Computed values

HSE predicts that monoclinic LuCu5S4 [P2_1/m] has a volume of 17.3 Å³ per atom.
r2SCAN+rVV10 gives tetragonal Bi2AlO4Br [P4/nbm] a volume of 15.9 Å³ per atom.
GGA-PBE gives cubic BaLaPt2 [Fm-3m] a volume of 26.1 Å³ per atom.
GGA-PBE gives monoclinic Ca2CrVO6 [P2_1/c] a volume of 10.8 Å³ per atom.
r2SCAN+U gives rhombohedral K2Ni2(TeO3)3 [R3m] a volume of 15.8 Å³ per atom.
r²SCAN predicts that tetragonal MnNiGa2 [I4/mmm] has a volume of 13.1 Å³ per atom.
r²SCAN gives GdFeNi4Si3 [P4/mmm] a volume of 13.3 Å³ per atom.
r²SCAN predicts that WMoO6 [P1] (no spin) has a volume of 13.5 Å³ per atom.
r²SCAN predicts that monoclinic CsTlO2 [C2/c] has a volume of 22.2 Å³ per atom.
r²SCAN predicts that LiMn2AgAs2 [P4222] has a volume of 18.8 Å³ per atom.
r²SCAN predicts that monoclinic SrCu2CoOSe2 [C2] has a volume of 17.1 Å³ per atom.
r2SCAN+U predicts that Ac2NiMnO6 [P4/mmm] has a volume of 12.2 Å³ per atom.
GGA-PBE gives orthorhombic YScS3 [Pnma] a volume of 21.4 Å³ per atom.
r²SCAN gives rhombohedral Sr2IrNbO6 [R32] a volume of 12.7 Å³ per atom.
r2SCAN+rVV10 predicts that trigonal FeHfCl6 [P-31c] has a volume of 24.4 Å³ per atom. As measured, it has a volume of 25.10 Å³/atom (diffraction).
GGA-PBE gives hexagonal HfIrGa [P-62m] a volume of 17.0 Å³ per atom.
r²SCAN predicts that tetragonal Os4Be2Si3 [I4mm] has a volume of 11.8 Å³ per atom.
r²SCAN gives tetragonal ScZrAs [I4/mmm] a volume of 19.9 Å³ per atom.
r²SCAN gives hexagonal Sr2Mn2NiAs3 [P6_3/mmc] a volume of 22.4 Å³ per atom.
r²SCAN predicts that tetragonal NaMn2F5 [P-42m] has a volume of 13.4 Å³ per atom.
r²SCAN gives monoclinic LuHfF7 [P2_1] a volume of 14.8 Å³ per atom.
r2SCAN+rVV10 predicts that tetragonal Na2CuAlP2 [P-4m2] has a volume of 17.6 Å³ per atom.
r2SCAN+rVV10 gives FePS [P21/c] a volume of 13.1 Å³ per atom.
GGA-PBE gives Sc2IrAl [Fm-3m] a volume of 17.9 Å³ per atom.